Calculated properties

PBEsol predicts that Pb₂ZnReO₆ [I4/m] has a density of states within about 0.2 eV of the Fermi energy of 0.429 states/eV per atom, a spin polarisation near the Fermi level of 23.64 % and a maximum local spin moment of 0.206 Bohr magnetons.
HSE12 gives ZrMoS₂Te₂ [P6̄m2] (lattice parameters set to TiMoS₂Te₂ values) a calculated bandgap energy of 0.00 eV.
SevenNet-l3i5 (machine-learned potential) gives Pb₂Ga₂O₅ [Immm] an E_form of -1.27 eV per atom.
HSE06+D3 predicts that CTe2 [P42/mnm] has a volume of 40.4 Å³ per atom.
PBEsol gives BaCoO₂ [Cmme] ((010) biaxial strain, ε = +0.75%) a volume of 14.3 Å³ per atom. Experiment gives unstrained BaCoO2 (P3121) a volume of 16.62 Å³/atom (diffraction).
mBEEF gives A15 Cr₃Ge (under uniaxial strain of +0.5% in the [111] direction) a density of states within about 0.2 eV of the Fermi energy of 0.703 states/eV per atom, a strain energy of 0.263 meV atom⁻¹ and a longitudinal stress in uniaxial tension (+) or compression (−) of 1.643 GPa.
r2SCAN predicts that Nb7Ti [I4/mmm] has a c33 of 225.0 GPa, a c44 of 9.78 GPa, a Poisson's ratio (Hill) of 0.438, a vL (polycrystal) of 4.883 km s⁻¹, an aggregate shear-wave velocity VS of 1.623 km s⁻¹ and an elastic Debye temperature θD of 210.1 K.
PBEsol predicts that TaRhCoPt [Pmmm] has a volume of 13.8 Å³ per atom.
GAM gives LaAu2Cu2 [I4/mmm] (remark: doubtful: it relaxed to a cell whose proportions differ from the given one's by over 8%) an E_form of -0.11 eV per atom.
r2SCAN gives ordered Ta₀.₅Nb₀.₅MnCr [Imm2] (remark: doubtful) a density of states within about 0.2 eV of the Fermi energy of 0.897 states/eV per atom, a spin polarisation near the Fermi level of 33.53 % and a maximum local spin moment of 2.253 Bohr magnetons.
SevenNet-0 (machine-learned potential) gives ScCu₃O₆ [Cmmm] a volume of 10.5 Å³ per atom.
SG4 predicts that CaYPd4Si2P2 [P4mm] (+3% uniaxial strain along [110]) has a volume of 16.5 Å³ per atom.